Formula, Space group, System, measured, Method, Remark, Result
ZrTiSnS6, "P3m1, #156", -, -, r²SCAN+D3(BJ), -, unit-cell parameter a 3.591 angstrom; c-axis lattice parameter 17.46 angstrom
LiNbO3-type magnesium titanate, "R3c, #161", -, "MgTiO3 (R-3): bulk modulus = 161 GPa (single crystal, high-pressure single-crystal X-ray diffraction)", SevenNet-0 (machine-learned potential), -, incompressibility 151 GPa
Fe4Co, "P-3m1, #164", -, -, DFT (PBEsol), -, D(E) averaged from about 0.2 eV below to about 0.2 eV above E_F 1.336 states/eV per atom
(11-20) Ba2Pt2Al surface, "R-3m, #166", 8.7 Å thin film, -, DFT (PBEsol), -, E_surf 0.69 J m⁻²
(100) SrB2C2 surface, "I4/mcm, #140", 10.8 Å thin film, -, DFT (PBEsol), -, VBM depth below vacuum 4.66 eV
(10-10) Pb3Se2Te surface, "P-3m1, #164", 11.4 Å thin film, -, r²SCAN+rVV10, -, E_surf 0.53 J m⁻²
HfTi2Se6, "P-31m, #162", "two-dimensional (2D) nanosheet, 1L", -, HSE06+D3(BJ), -, VBM depth below vacuum 5.61 eV
Pt2Au2Cu3, P-1, "In substituting for Au, 1 in 8", -, r2SCAN meta-GGA, -, D(E) averaged from about 0.4 eV below to about 0.4 eV above E_F 0.385 states/eV per atom
Au3Cu, "Pm-3m, #221", "Ga-for-Cu substitution (Ga(Cu)), substitution level 1/8", -, HSE06 hybrid DFT, -, D(E) averaged from about 0.4 eV below to about 0.4 eV above E_F 0.252 states/eV per atom
Ti7C2N5, R-3m, "O substituting for N (site 2 of 3), 20% O", -, r2SCAN meta-GGA, -, unit-cell parameter a 3.015 angstrom; c-axis lattice parameter 51.80 angstrom; avg. dopant–NN distance (6 neighbors) 2.183 angstrom; change in cell volume per atom 0.502 %
Ta2NiGe, "P2_1/m, #11", -, -, HSE12, -, D(E) averaged from about 0.2 eV below to about 0.2 eV above E_F 0.482 states/eV per atom
Pt5Sn, "Cmmm, #65", "neutral Pt vacancy (V(Pt)) (site 1 of 3), 36 atoms per supercell", -, HSE03, -, D(E) averaged from about 0.4 eV below to about 0.4 eV above E_F 0.601 states/eV per atom
NaNiSO4F, "C2/c, #15", "neutral Na vacancy (V(Na)), 32 atoms per supercell", -, r²SCAN+rVV10, not the ground state, total spin moment per cell 7 μB; largest local magnetic moment (spin contribution) 1.625 μB
IrAlF6, "R-3, #148", "neutral Ir vacancy (V(Ir)), 32-atom simulation cell, with respect to the elemental phases", -, r2SCAN meta-GGA, -, defect formation enthalpy ΔH_f 4.53 eV
Nb3MoRu, "Cmcm, #63", -, -, vdW-DF-cx, doubtful: it includes the strain energy of another functional's geometry, formation energy -0.21 eV per atom
(110) TiVAl2 surface, "P4/mmm, #123", 5.8 Å thin film, -, DFT (PBEsol), -, D(E) averaged from about 0.2 eV below to about 0.2 eV above E_F 0.750 states/eV per atom; spin polarization P close to the Fermi level -27.87 %; largest local magnetic moment (spin contribution) 1.025 μB
Mg2GeO4 (magnesium orthogermanate), "Fd-3m, #227", -, "Mg2GeO4 (spinel, Fd-3m): optical gap = 5.1 eV (film, spectroscopic ellipsometry)", PBE0, -, calculated largest spacing between adjacent energy levels near the Fermi level 5.997 eV; calculated energy of the lowest unoccupied state relative to the highest occupied state 5.997 eV
(100) ScPtCu surface, "I4mm, #107", 8.4 Å thin film, -, WC, -, D(E) averaged from about 0.2 eV below to about 0.2 eV above E_F 0.473 states/eV per atom
Co2PdSi2, "P4/mbm, #127", -, -, r2SCAN meta-GGA, -, formation energy -0.42 eV per atom
Sc2ZnAl2, P4/mbm, -, -, DFT-LDA, doubtful, D(E) averaged from about 0.2 eV below to about 0.2 eV above E_F 0.419 states/eV per atom
Nb2Rh9Zn, "P4/mmm, #123", -, -, r2SCAN meta-GGA, -, D(E) averaged from about 0.4 eV below to about 0.4 eV above E_F 0.794 states/eV per atom
Al5P2As2Sb, R3m, "(11-20) surface, 4.0 Å film", -, r2SCAN meta-GGA, -, EA 3.61 eV
Mo2V2S5Te3, "Cm, #8", -, -, r²SCAN+D3(BJ), -, D(E) averaged from about 0.4 eV below to about 0.4 eV above E_F 0.486 states/eV per atom
Ti3Cu2Al4, "C2/m, #12", -, -, PET-MAD-S 1.6 (machine-learned potential), -, formation energy -0.37 eV per atom
K2AuAgO4, "Pm, #6", "Hg-for-Ag substitution (Hg(Ag)), substitution level 1/4", -, r2SCAN meta-GGA, -, total spin moment per cell 1 μB; largest local magnetic moment (spin contribution) 0.236 μB
CaSnO3, R-3, "Mo substituting for Ca, 1 in 8", "undoped CaSnO3 (R-3): band gap = 4.4 eV (powder, optical absorption)", DSH, "doubtful: the moment doesn't fit the electron count, so bands are partly filled on this k-mesh", calculated largest spacing between adjacent energy levels near the Fermi level 2.966 eV; calculated energy of the lowest unoccupied state relative to the highest occupied state 0.000 eV; total spin moment per cell 3 μB; largest local magnetic moment (spin contribution) 2.106 μB
(11-20) ZrFeSb surface, "P6_3mc, #186", 8.6 Å thin film, -, r2SCAN meta-GGA, doubtful, work function φ 3.97 eV
(10-10) Nb2CrFe3 surface, "P6_3/mmc, #194", 8.3 Å thin film, -, PBEsol+DMFT, -, largest local d moment surviving at long times in the paramagnet 1.181 μB; maximum equal-time d-shell moment 2.122 μB; mass enhancement factor 1.704
RhGa4, "P-42_1c, #114", -, -, r2SCAN meta-GGA, -, V/N 16.1 Å3/atom
Na4MoN2O2, P-1, -, -, HSE06 hybrid DFT, -, formation energy -1.13 eV per atom
Ru2Ni2Cu3, "R3m, #160", -, -, WC, -, D(E) averaged from about 0.4 eV below to about 0.4 eV above E_F 1.060 states/eV per atom
(100) SrIrSi surface, "P4/nmm, #129", 12.2 Å thin film, -, MACE-MPA-0 (machine-learned potential), -, E_surf 0.94 J m⁻²